With GGA-PBEsol, we obtain for IrAl3 in P-3m1, no. 164 a calculated band gap of 0.0 eV.
Calculations on CuNbO3 in C2/m, no. 12 (+0.8% biaxial strain in the (001) plane) with r²SCAN (remark: without LO-TO splitting) yield a top optical phonon of 885 cm⁻¹.
Calculations on Ca2Pd3Ag in R-3m, no. 166 with MACE-MPA-0 (machine-learned potential) (remark: without LO-TO splitting) yield a top optical phonon of 215 cm⁻¹.
Calculations on In2AlP2Sb in P3m1, no. 156 with PET-OMat-S (machine-learned potential) yield an energy of formation of -0.2 eV per atom.
Calculations on InB3Sb4 in R3m, no. 160 (at 10 GPa) with HSE12 yield a density of states within about 0.2 eV of the Fermi level of 0.195 states/eV per atom.
Calculations on BaBe2PAs in I4mm, no. 107 with GGA-PBEsol yield a lowest optical phonon at the zone centre (negative if imaginary) of 90.04 cm⁻¹.
With r²SCAN, we obtain for FeMn3B2 in Fmm2 (+2% biaxial strain in the (001) plane) a lowest optical phonon at the zone centre (negative if imaginary) of 242.9 cm⁻¹.
Calculations on Nb2FeMn in Fm-3m with PBEsol+SOC yield a density of states within about 0.2 eV of the Fermi level of 0.829 states/eV per atom, a largest spin moment on one atom of 1.133 μB and a largest orbital moment on one atom, in size of 0.031 μB.
With SevenNet-l3i5 (machine-learned potential), we obtain for MgIn2GeO6 in R-3 a volume of 11 Å³ per atom.
Calculations on Ti3Rh2Pd in P4/mmm, no. 123 with GGA-PBEsol yield a volume of 15 Å³ per atom.
Calculations on Ni2SiO4 in Fd-3m, no. 227 with HSE yield a lowest optical phonon at the zone centre (negative if imaginary) of 167.0 cm⁻¹.
Calculations on MgPtPd2 in P4/mmm, no. 123 (+2% biaxial strain in the (001) plane) with vdW-DF-cx yield a lowest optical phonon at the zone centre (negative if imaginary) of 121.5 cm⁻¹.
With GGA-PBEsol, we obtain for InSc2Al2N5 in Imm2 a mean electron mass of 0.74 electron masses.
With HISS, we obtain for BeHgGe2P4 in I-4 a calculated band gap of 1.9 eV.
Calculations on In6AsP2Sb3 in C2/m, no. 12 with PET-OMAD-S (machine-learned potential) yield a volume of 24 Å³ per atom.
Calculations on stishovite (SiO2) in P42/mnm, no. 136 with HSE yield a calculated band gap of 7.7 eV. In experiments on it, the optical gap is 8.75 eV (single crystal, 290 K, optical absorption threshold).
With HSE, we obtain for wurtzite InP in P63mc (-2.4% uniaxial strain along [11-20], other dimensions held) (remark: without LO-TO splitting) a top optical phonon of 345 cm⁻¹. As measured, unstrained InP (zinc blende (B3), F-43m) has a highest zone-centre phonon of 306.9 cm⁻¹ (confocal micro-Raman).
Calculations on BiSbSe2Te in Cm with r2SCAN+D3(BJ) yield a hole mass (harmonic mean over directions) of 0.404 m_e, a highest zone-centre vibration of the computed cell of 183.5 cm⁻¹ and an energy of mixing from Sb2Se2Te and Bi2Se2Te in the R3m structure of 1.761 meV/atom.
Calculations on NiAs-type ScTe in P63/mmc, no. 194 (+2% uniaxial strain along [1-100]) with GGA-PBEsol yield a lowest optical phonon at the zone centre (negative if imaginary) of 119.4 cm⁻¹.
Calculations on WTaRuNi in Pmmm, no. 47 (on the lattice of WMoRuNi) with SCAN yield a density of states within about 0.2 eV of the Fermi level of 0.628 states/eV per atom, a mean Fermi velocity of 5.545 10⁵ m/s and a largest spin moment on one atom of 0.000 μB.
Calculations on Sr3Mg2Cu2As4 in P-3m1, no. 164 with PET-OMat-S (machine-learned potential) yield an elastic constant C44 of 35.19 GPa, a Poisson's ratio (Hill average) of 0.208, a longitudinal speed of sound in a polycrystal of 4.673 km/s, a transverse speed of sound in a polycrystal of 2.837 km/s and an elastic Debye temperature of 323.9 K.
Calculations on PtNi5 in P-6m2 with GGA-PBEsol yield a density of states within about 0.2 eV of the Fermi level of 2.002 states/eV per atom, a spin polarisation near the Fermi level of -81.63 % and a largest spin moment on one atom of 0.728 μB.
Calculations on YMoN3 in Ama2, no. 40 (+0.75% biaxial strain in the (010) plane) with r²SCAN yield a static permittivity of 26.
With GGA-PBEsol, we obtain for KF2 in R-3m a volume of 21 Å³ per atom.
With DD-r2SCANH, we obtain for BaCaS4 in P2/c a calculated band gap of 3.4 eV.
Calculations on Ge2TiF8 in C2/m, no. 12 with HSE06+BSE yield a binding energy of the lowest direct exciton of 1.109 eV, an energy of the lowest bright exciton of 2.727 eV and a refractive index at 589 nm with excitons of 1.970.
Calculations on GaAlNP in R3m, no. 160 with LDA yield a volume of 15 Å³ per atom.
With MACE-MPA-0+D3(BJ) (machine-learned potential), we obtain for KBa2SbO in P4/mmm a volume of 30 Å³ per atom.
Calculations on ZnCdSSe in Cm, no. 8 (-0.5% biaxial strain in the (001) plane) with r²SCAN yield a static permittivity of 9.
Calculations on Ta3NbAs4 in C2 with PET-OMat-S (machine-learned potential) yield a volume of 18 Å³ per atom.
Calculations on NbVAg8 in Cmmm, no. 65 with GGA-PBEsol yield an elastic Debye temperature of 251.8 K.
Calculations on TiTa2C2 in Immm, no. 71 with HSE yield a density of states within about 0.4 eV of the Fermi level of 0.334 states/eV per atom.